[PET-OMat-S+D3(BJ) (machine-learned potential)] Ga4AlN5 (I-4m2, #119), pressure: 2 GPa: mean phonon thermal conductivity κ_ph at a temperature of 300 K = 119.0 W m-1 K-1, lattice contribution to the thermal conductivity normal to the c axis at 300 K = 136.8 W m-1 K-1, isotopically pure lattice thermal conductivity κ_pure at 300 K, averaged over x, y and z = 134.6 W m-1 K-1
[HSE06] Hf3ZrCN3 (Pm-3m, #221): formation energy = -1.7 eV atom⁻¹
[PBEsol] MoPt3 (P63/mmc, #194): formation energy = -0.3 eV atom⁻¹
[PBEsol+D3] Al2In2SnO8 (C2/m): atomic volume = 13 Å3/atom
[HISS] CuSn4 (Ccce), -2% uniaxial strain along [010]: atomic volume = 23 Å3/atom
[PBEsol] NaLi5H4At2 (C222, #21): formation energy = -0.6 eV atom⁻¹
[HSE06] MoS3 (Imma, #74), (001) in-plane biaxial strain of +1%: calculated band-gap energy = 0.0 eV
[vdW-DF-C09] Pt3Rh (Pm-3m), at 4 GPa: density of states N(E) averaged over approximately E_F ± 0.2 eV = 1.783 states/eV per atom, avg. Fermi velocity v_F = 3.196 10⁵ m/s
[HISS] Nb11Os (Immm, #71): atomic volume = 17 Å3/atom
[HSE06] MgLa2FeSe6 (R-3): magnetic moment per atom = 0.1 μB/atom
[PBEsol] GaVO4 (I-4, #82): unit cell dimension a = 5.507 Å, unit cell dimension c = 8.072 Å, D_calc = 2.505 g cm⁻³, avg. NN distance r_NN = 1.724 Å
[PET-MAD-S 1.6+D3(BJ) (machine-learned potential)] Zn6Te5S (Cm), -1% biaxial strain in the (001) plane: E_strain = 1.747 meV atom⁻¹, mean in-plane stress σ_∥ (positive = tensile) = -1.082 GPa
[PET-OMat-S (machine-learned potential)] chalcopyrite BeSiN2, (100) in-plane biaxial strain of -0.75%: atomic volume = 8 Å3/atom [experimental value: unstrained BeSiN2 (Pna21): volume = 8.36 Å³/atom (diffraction)]
[PBEsol] Zr3CN2 (P-62m): lowest zone-center optical phonon frequency (negative if imaginary) = 82.63 1/cm, phonon-induced electrical resistivity parallel to the basal plane at 300 K = 101.6 micro-ohm cm, c-axis ρ_e-ph at 300 K = 45.66 micro-ohm cm, electron-phonon coupling constant λ = 1.116, mean free path l_e of conduction electrons at 300 K = 1.657 nm
[LDA] TiTe2 (R-3m, #166): density of states N(E) averaged over approximately E_F ± 0.2 eV = 0.522 states/eV per atom, avg. Fermi velocity v_F = 3.957 10⁵ m/s
[evGW0@r²SCAN] MgZn3S2Se2 (R3m, #160): calculated band-gap energy = 3.1 eV
[r2SCAN] RbICl2 (P63/mmc, #194): hole conductivity effective mass (directional harmonic mean) = 2.232 m₀
[WC] Mg2CdSe3 (Cmc21, #36): atomic volume = 27 Å3/atom
[HSE06+D3(BJ)] Nb2MoS6 (Cm, #8): atomic volume = 17 Å3/atom
[HSE06] Ti3Fe2Zn (P4/mmm, #123): calculated band-gap energy = 0.0 eV
[PBEsol] CaHfIr2Al (I-4m2, #119): bulk resistivity × MFP, basal plane = 20.22 10⁻¹⁶ Ω m², c-axis resistivity–mean free path product = 13.35 10⁻¹⁶ Ω m², Poisson's ratio (Voigt–Reuss–Hill average) = 0.369, polycrystalline longitudinal elastic wave velocity v_l = 4.123 km s⁻¹, shear sound speed (polycrystalline) = 1.877 km s⁻¹, Debye temperature from elastic constants = 233.4 K
[PBEsol] Sc2AlIn (Fm-3m, #225): lowest zone-center optical phonon frequency (negative if imaginary) = 173.8 1/cm
[PBEsol] RhPdZn2 (P4/mmm, #123): electrical resistivity at 300 K = 4 micro-ohm cm
[MACE-MPA-0 (machine-learned potential)] Zr2GeC (R3m, #160): lowest zone-center optical phonon frequency (negative if imaginary) = 95.48 1/cm